Calculated properties

Q: What does PBEsol give for tungsten on the niobium site in tetragonal niobium chromium nitride NbCrN (P4/nmm, #129) (1 in 8)?
A: The substitution energy is 1.79 eV.

Q: What does MVS give for RuAl2 (I4/mmm)?
A: The median energy of the optical transitions is 3.644 eV.

Q: What does PBEsol give for HfZrTi2C2N2 (C2/m)?
A: The density of states within about 0.4 eV of the Fermi level is 0.323 states/eV per atom, the shear modulus (Hill average) is 186.9 GPa, the Young's modulus (Hill average) is 453.1 GPa, the highest zone-centre vibration of the computed cell is 700.9 cm⁻¹, the energy of mixing from HfTi3C2N2 and HfZr3C2N2 in the R-3m structure is 39.82 meV/atom and the Poisson's ratio (Hill average) is 0.212.

Task: estimate the HISS result for tetragonal SnRb2Br2Cl4 (I4/mmm, #139).
Answer: highest zone-centre vibration of the computed cell 310.8 cm⁻¹ and energy of mixing from Rb2SnBr6 and Rb2SnCl6 in the Fm-3m structure 4.203 meV/atom

Q: What does PBEsol give for L12 PdFe3 (Pm-3m, #221)?
A: The volume is 12.3 Å³/atom.
In the lab, it shows a volume of 13.91 Å³/atom (diffraction).

Q: What does HSE06 give for monoclinic TaHf4C3N2 (Cm, #8)?
A: The density of states within about 0.4 eV of the Fermi level is 0.201 states/eV per atom.

Q: What does HSE06 give for monoclinic B4P2AsSb (Cm, #8)?
A: The volume is 13.5 Å³/atom.

Q: What does r²SCAN+D3(BJ)-ATM give for the (10-10) surface of MgCu2 (P63/mmc) (12.8 Å film)?
A: The density of states within about 0.2 eV of the Fermi level is 0.361 states/eV per atom.

Task: estimate the r²SCAN result for a neutral Nb-on-Pt antisite (site 4 of 4) in Zr2NbPt9 (P4/mmm) (24-atom cell) (remark: doubtful: the average over energy may be far from the value at the Fermi level itself, and can even change the other way).
Answer: density of states within about 0.4 eV of the Fermi level 0.388 states/eV per atom

Task: estimate the HSE06 result for orthorhombic intermetallic RhPtPd2Ga2(110) (Pmc21, #26) (10.8 Å film).
Answer: calculated band gap 0.00 eV

Q: What does PET-MAD-S 1.6 (machine-learned potential) give for tetragonal MgBa2S2I2 (I4/mmm, #139)?
A: The energy of formation is -2.19 eV/atom.

Q: What does r²SCAN give for tetragonal intermetallic VFe2Zn3 (P4/mmm, #123)?
A: The net moment is 0.89 μB/atom.

Task: estimate the r²SCAN result for Y6NiGe2 (P-62m).
Answer: density 5.417 g/cm³, mean distance to the nearest neighbour 3.009 Å, lattice constant a 7.855 Å, lattice constant c 4.230 Å and mean distance from Ge to its 9 nearest neighbours 3.121 Å

Q: What does r²SCAN give for tetragonal intermetallic Ta2NbMo3(110) (P4/mmm, #123) (6.8 Å film)?
A: The mean distance to the nearest neighbour is 2.749 Å, the distance between the film's outermost nuclei is 4.508 Å and the shortest distance between two atoms is 2.733 Å.

Task: estimate the r²SCAN result for a neutral iridium vacancy (4-fold site) in cubic yttrium iridium germanide Y4Ir7Ge6 (Im-3m, #229) (34-atom cell, from the pure elements).
Answer: defect formation energy 1.60 eV

Task: estimate the optB88-vdW result for the (11-20) surface of BaSrCuGe (R3m) (6.5 Å film).
Answer: calculated band gap 0.00 eV